hybrid DFT (HSE06) predicts that BaOs2P2 (I4/mmm, tetragonal) has a calculated band gap of 0.00 eV.

hybrid DFT (HSE06) predicts that RuIrCuSi (F-43m) has a calculated band gap of 0.00 eV.

In experiments on Cd0.2Zn0.8Se (alloy, zincblende, F-43m), the band gap is 2.37 eV (film, 300 K, spectroscopic ellipsometry). hybrid DFT (HSE06) predicts that CdSe5Zn4 (I-4m2, tetragonal) has a calculated band gap of 2.11 eV.

r2SCAN+rVV10 gives NiRhSb6 (C2/m, monoclinic) a calculated band gap of 0.00 eV.

hybrid DFT (HSE06) predicts that CsF2PuSe (Cmcm, orthorhombic) has a calculated band gap of 1.09 eV.

GW (G₀W₀@r2SCAN) gives tribarium silicate (I4/mcm, tetragonal) a calculated band gap of 5.73 eV.

hybrid DFT (HSE06) gives La6O12U (R-3, rhombohedral) a calculated band gap of 3.74 eV.

hybrid DFT (HSE06) predicts that AcPdIrO6 (P-31c) has a calculated band gap of 1.58 eV.

hybrid DFT (HSE06) predicts that CeCoKSe3 (Cmcm, orthorhombic) has a calculated band gap of 1.36 eV.

hybrid DFT (HSE06) gives Rb4Hg3F10 (I4/mmm) a calculated band gap of 2.70 eV.

hybrid DFT (HSE06) gives F12Fr2LiMn3 (R-3, rhombohedral) a calculated band gap of 3.62 eV.

r2SCAN+rVV10 gives K8PoSb2 (Immm, orthorhombic) a calculated band gap of 0.86 eV.

hybrid DFT (HSE06) predicts that Cs2SrPa2S7 (I4/mmm) has a calculated band gap of 2.09 eV.

hybrid DFT (HSE06) gives O4TiV (I41md, tetragonal) a calculated band gap of 2.23 eV.

DFT (r2SCAN) predicts that B2IrTa2 (Immm, orthorhombic) has a calculated band gap of 0.00 eV.

DFT (r2SCAN) gives BaGa4Mg6 (P-6m2, hexagonal) a calculated band gap of 0.00 eV.

hybrid DFT (HSE06) predicts that InS3Y (P21/m, monoclinic) has a calculated band gap of 3.00 eV.

hybrid DFT (HSE06) gives C4H11NO6P2 (P-1, triclinic) a calculated band gap of 7.56 eV.

hybrid DFT (HSE06) predicts that Au2Cs2Te4Ti (C222, orthorhombic) has a calculated band gap of 1.33 eV.

hybrid DFT (HSE06) gives MgSc2Si2 (P4/mbm, tetragonal) a calculated band gap of 0.00 eV.

r2SCAN+rVV10 predicts that Rb2CoTiS4 (Fddd) has a calculated band gap of 1.24 eV.

hybrid DFT (HSE06) gives CrHO2Sr (P4/mmm, tetragonal) a calculated band gap of 2.69 eV.

hybrid DFT (HSE06) predicts that Fr3Bi2Cl9 (P-3m1) has a calculated band gap of 3.87 eV.

hybrid DFT (HSE06) predicts that K3Mg2SbO6 (C2/m) has a calculated band gap of 5.02 eV.